DFT results

According to r2SCAN+D3(BJ), CCl3F3Si [C2/m] (+1.6% uniaxial strain along [100]) has a cell volume per atom of 21 A^3/atom. Measurements on unstrained CCl3F3Si (C2/m) find a volume of 21.24 Å³/atom (diffraction).